Simulation summary

Cd2MgSe6Zn3 (Cm) by PBEsol -> aggregate shear-wave velocity V_S 1.988 km s⁻¹, Debye temperature derived from elastic moduli 227.8 K
AlHfRh4Zn2 (P4/mmm) by PBEsol -> bulk elastic modulus 206 GPa
Be4TeS3 (Pm) by AFQMC -> cohesive energy 4.112 eV per atom
Ga3O7P (R3m) by HSE06+BSE -> n(589 nm) with excitonic effects 1.812
Ag2MgTe2 (P-3m1) by PET-OMAD-S (machine-learned potential) -> V/N 24.3 Å³ per atom
Al2CuGa (Cmcm) by r2SCAN+rVV10 -> V/N 15.4 Å³ per atom
GaOCl (gallium oxychloride) (P21/m) by r2SCAN+D3(BJ) -> mean distance between the oxygen site and the 3 closest atoms 1.898 Å
ordered ZrS1.5Se0.5 (C2/m) by vdW-DF-C09 -> harmonic average of the effective mass of holes over crystal directions 0.321 m₀
CuMgPd2 (P4/mmm) by PBEsol (remark: without LO-TO splitting) -> highest optical phonon frequency at Γ 298 1/cm
TaMo5 (P2/m) by PBEsol (remark: doubtful: it relaxed to a cell whose proportions differ from the given one's by over 8%) -> V/N 15.7 Å³ per atom
Cu4PdSr (F-43m) by PBEsol -> lowest Γ-point phonon frequency excluding acoustic modes (imaginary reported as negative) 81.19 1/cm
ordered NbMo2.5W0.5 (I4/mmm) by PET-MAD-S 1.6 (machine-learned potential) -> V/N 16.2 Å³ per atom
ScV5 (Cmmm) by vdW-DF -> V/N 15.5 Å³ per atom
Mg2ScTi3C2Sn2 (Fmmm) by r2SCAN -> V/N 16.2 Å³ per atom
tetragonal potassium niobate by HSE06 -> V/N 13.0 Å³ per atom [experiment: volume 12.98 Å³/atom (diffraction)]
CsLiSO4 (cesium lithium sulfate) (F-43m) by PBEsol -> E_f -2.00 eV per atom
AuHf6Pd2W3 (Cmmm) by HISS -> DOS within ~0.4 eV of E_F 0.572 states/eV per atom, mixing enthalpy with respect to P4/mmm Hf2WPd and P4/mmm Hf2WAu 8.038 meV/atom
Sc2RuPt (P4/mmm), +3% biaxial strain in the (100) plane by PET-OMAD-S (machine-learned potential) -> energy difference ΔE with respect to the unstrained lattice 21.40 meV/atom, mean biaxial stress (tension positive) 6.666 GPa
BN (P-6m2), +0.5% uniaxial strain along [0001] by rVV10 -> energy difference ΔE with respect to the unstrained lattice 0.032 meV/atom, uniaxial normal stress (compression negative) 0.179 GPa
MgGeP2 (magnesium germanium phosphide) (Pna21) by PBEsol (remark: without LO-TO splitting) -> highest optical phonon frequency at Γ 384 1/cm
Sn2O3 (tin sesquioxide) (C2/m), +2% biaxial strain in (001), no Poisson relaxation by GW (G₀W₀@PBEsol) -> computed band gap E_g 2.28 eV
YScCu2Ga2 (P-3m1), at 3 GPa by HSE06 -> lowest Γ-point phonon frequency excluding acoustic modes (imaginary reported as negative) 91.79 1/cm
HfCuSn (P63mc), -2% uniaxial strain along [1-100] by r2SCAN (remark: without LO-TO splitting) -> highest optical phonon frequency at Γ 219 1/cm
GaCl2Br (C2/m), at 1.5 GPa by HSE06+D3 -> lowest Γ-point phonon frequency excluding acoustic modes (imaginary reported as negative) 25.11 1/cm